Calculated properties

compound  space group  case  experiment  theory  remark  result
AuCu3-type PuAl3  -  neutral plutonium-on-aluminum antisite, in the plutonium-rich limit, using a cell of 32 atoms  -  PET-OMat-S (machine-learned potential)  not the ground state  formation energy 0.05 eV
rhombohedral Ru4Ir  R-3m  (10-11) face, 9.2 Å thick film  -  PET-MAD-S 1.6 (machine-learned potential)  -  surface energy 3.02 J/m²
trigonal Na2TeF6  P312  -  -  DFT (PBEsol)  -  density 3.455 g/cm³; mean distance from Na to its 6 nearest neighbours 2.343 Å
cubic Sr3InO  Pm-3m  neutral oxygen vacancy defect, supercell size: 40 atoms  -  hybrid DFT (HSE06)  -  density of states within about 0.4 eV of the Fermi level 0.561 states/eV per atom
InGa3  -  (100) thin film, ~8 Å slab cut parallel to {110} of the tetragonal parent structure, with Zn occupying the outermost Ga sites  -  hybrid DFT (HSE06)  -  calculated band gap 0.00 eV
Zr2AlN  R-3m  (11-20) surface, 6.4 Å film  -  DFT (r2SCAN)  -  surface energy 1.89 J/m²
monoclinic Ta6WC7  C2/m  -  -  hybrid DFT (HSE06)  -  calculated band gap 0.00 eV
Ca3Au8Sn3  P-1  neutral Ca vacancy (next to 11 Au and 5 Sn), 28-atom cell, from the pure elements  -  SevenNet-l3i5 (machine-learned potential)  -  formation energy 2.63 eV
La2YNi  Pnma  (001) surface, 9.4 Å film  -  DFT (PBEsol)  -  mean distance to the nearest neighbour 2.685 Å; distance between the film's outermost nuclei 7.483 Å; shortest distance between two atoms 2.559 Å
tetragonal Sr2Mn3As2O2  I4/mmm  -  ordered moment 3.5 μB (for Mn, 4 K, neutron powder diffraction)  hybrid DFT (HSE06)  -  density of states within about 0.2 eV of the Fermi level 0.294 states/eV per atom; spin polarisation near the Fermi level -19.66 %; largest spin moment on one atom 3.865 μB
CsCaSbBr6  P312  (11-20) surface, 7.3 Å film  -  HISS  -  calculated smallest direct gap 4.196 eV
tetragonal Ta2Ru3Al  P4/mmm  (101) face, 5.9 Å thick film  -  hybrid DFT (HSE06)  -  calculated band gap 0.00 eV
monoclinic Li2MgZrSe4  P2/m  -  -  DFT (PBEsol)  -  electron effective mass 0.32 electron masses
triclinic Si7C3Ge4  P1  tin at the silicon position (site 6 of 7), substituted fraction x = 1/14  -  DFT (r2SCAN)  -  density of states within about 0.4 eV of the Fermi level 0.059 states/eV per atom
Ga4AlP3As2  Cm  neutral Al-on-As antisite (next to 2 Al and 2 Ga), 30-atom cell, from the pure elements  -  DFT (LDA)  doubtful: it includes the strain energy of another functional's geometry  formation energy 3.11 eV
PtSe2Br2  -  neutral bromine vacancy defect in a sheet, supercell size: 20 atoms  -  hybrid DFT (HSE06)  -  height between the outermost atoms 4.872 Å; mean outward shift of the defect site's first shell of neighbours 0.058 Å; largest shift of a host atom 0.182 Å
monoclinic Ag2Cu7  C2/m  (100) face, 10.4 Å thick film  -  hybrid DFT (HSE06)  doubtful: it includes the strain energy of another functional's geometry  surface energy 1.17 J/m²
tetragonal Pd3PtAu2Zn2  I4mm  -  -  PET-OMat-S (machine-learned potential)  -  bulk modulus 150 GPa
trigonal Zr3PtNi2Zn3  P31m  neutral zinc-on-zirconium antisite, 27-atom cell, μi = μi(pure element)  -  DFT (r2SCAN)  -  formation energy 1.65 eV
trigonal Ti2C  P-3m1  (10-10) face, 10.5 Å thick film  -  rev-vdW-DF2  -  density of states within about 0.2 eV of the Fermi level 1.091 states/eV per atom
tetragonal Zr4FeAg  P4/mcc  (110) face, 9.2 Å thick film  -  PET-OMat-S (machine-learned potential)  -  surface energy 1.08 J/m²
orthorhombic In3PAs2  Imm2  -  -  DFT (r2SCAN)  -  volume 27.5 Å³ per atom
tetragonal AgCu4  P4/mmm  -  -  DFT (PBEsol)  -  volume 12.4 Å³ per atom
PdCu8  -  (100) film, about 12 Å thick ({110} on the underlying cubic axes), with Ag for the outermost Cu  -  DFT (PBEsol)  -  mean distance to the nearest neighbour 2.516 Å; height between the outermost atoms 10.78 Å; distance from a replaced site to the nearest atom of the rest of the film 2.626 Å
trigonal BiSb11Te12  P-3m1  middle pair  -  HSE06+D3(BJ)  doubtful: the k-points may have missed a band edge, or a crossing of bands  calculated gap between filled and empty levels 0.041 eV
tetragonal IrAl5  I4/mcm  neutral krypton interstitial, supercell size: 24 atoms  -  DFT (PBEsol)  -  density of states within about 0.4 eV of the Fermi level 0.245 states/eV per atom
orthorhombic SrSnO3  Pnma  (001) surface, 5.7 Å film  -  hybrid DFT (HSE06)  -  mean distance to the nearest neighbour 2.072 Å; distance between the film's outermost nuclei 4.801 Å; shortest distance between two atoms 1.934 Å
tetragonal Sc2InAlN4  P4mm  (110) face, 6.7 Å thick film  -  DFT (r2SCAN)  -  electron affinity 2.51 eV
Hf2TaMoSi2  Pmc21  -  -  HISS  -  density of states within about 0.4 eV of the Fermi level 0.189 states/eV per atom
Na6OTe2  P-3m1  (10-10) surface, 11.8 Å film  -  HSE12s  -  calculated smallest direct gap 2.101 eV
SrCa4Au2  -  (001) thin film, film thickness ~8 Å, plane indexed on the ordered lattice, Mg replacing the outermost Ca atoms  -  AM05  -  calculated band gap 0.00 eV
Y8RuCu2  -  (110) thin film, film thickness ~10 Å, plane indexed on the ordered lattice, Lu replacing the outermost Y atoms  -  hybrid DFT (HSE06)  -  calculated band gap 0.00 eV